DFT results

When MoW₄Nb₂Ta (space group Pmmm) is calculated with r²SCAN+SOC, the density of states within about 0.4 eV of the Fermi level is 0.507 states/eV per atom.
We ran hybrid DFT (HSE06) on a neutral zirconium vacancy in RuZr₂Ge₂ (space group P4/mbm) (calculated in a cell of 30 atoms) and found that its density of states within about 0.4 eV of the Fermi level is 0.390 states/eV per atom.
We ran DFT (r2SCAN) on a manganese-on-germanium substitution in A15 V₃Ge (site fraction 1/8) and found that its density of states within about 0.4 eV of the Fermi level is 1.092 states/eV per atom.
When a silver-on-rhodium substitution in InCuPdRh (space group F4̄3m) (site fraction 1/8) is calculated with r²SCAN+D3(BJ)-ATM, the density of states within about 0.4 eV of the Fermi level is 0.292 states/eV per atom.
We ran BEEF-vdW on Al substituting for Zn in PtAu2Zn (space group P4mm) (25% Al) and found that its density of states within about 0.4 eV of the Fermi level is 0.314 states/eV per atom.
We ran hybrid DFT (HSE06) on neutral palladium on the magnesium site in Pd₃Mg₂As₂ (space group C2/m) (calculated in a cell of 28 atoms) and found that its density of states within about 0.4 eV of the Fermi level is 0.299 states/eV per atom.
When Pt5PdTe12 (space group C2/m) is calculated with rVV10, the density of states within about 0.4 eV of the Fermi level is 0.407 states/eV per atom.
We ran hybrid DFT (HSE06) on CoIrF6 (space group R-3) and found that its density of states within about 0.4 eV of the Fermi level is 0.005 states/eV per atom and its largest spin moment on one atom is 2.726 μB.
When a neutral Pt vacancy in Ta3Pt (space group Pm-3n) (32-atom cell) is calculated with DFT (r2SCAN), the density of states within about 0.4 eV of the Fermi level is 0.884 states/eV per atom.
When Ni₂ScSb (space group Fm3̄m) is calculated with WC, the density of states within about 0.4 eV of the Fermi level is 0.483 states/eV per atom.
When an aluminum-on-boron substitution (4-fold site) in VB₃ (space group C2/m) (site fraction 1/18) is calculated with DFT (PBEsol), the density of states within about 0.4 eV of the Fermi level is 0.218 states/eV per atom.
We ran DFT (PBEsol) on an oxygen-on-nitrogen substitution in IrSrBN (space group P4/nmm) (site fraction 1/8) and found that its density of states within about 0.4 eV of the Fermi level is 0.354 states/eV per atom.
When an indium-on-platinum substitution in L11 CuPt (space group R3̄m) (site fraction 1/16) is calculated with r²SCAN+rVV10, the density of states within about 0.4 eV of the Fermi level is 0.461 states/eV per atom.
We ran WC on Mn₂LaSr₂O₇ (space group I4mm) and found that its density of states within about 0.4 eV of the Fermi level is 0.119 states/eV per atom, its spin polarisation near the Fermi level is 62.38 % and its largest spin moment on one atom is 3.061 μB. Measurements on Mn2LaSr2O7 (bilayer Ruddlesden-Popper, tetragonal, type-A AFM, I4/mmm) find an ordered moment of 2.63 μB (for Mn, 20 K, single crystal neutron diffraction).
We ran OFR2 on L10 CoPt (space group P4/mmm) and found that its density of states within about 0.4 eV of the Fermi level is 1.022 states/eV per atom, its spin polarisation near the Fermi level is -58.92 % and its largest spin moment on one atom is 1.970 μB. When it is measured, the ordered moment is 1.7 μB (for Co, on a powder).
We ran hybrid DFT (HSE06) on a gallium-on-silicon substitution in Fe₅B₂Si (space group Fmmm) (site fraction 1/4) and found that its density of states within about 0.4 eV of the Fermi level is 0.277 states/eV per atom, its spin polarisation near the Fermi level is -35.15 %, its net spin moment of the cell is 49.2 μB and its largest spin moment on one atom is 2.806 μB.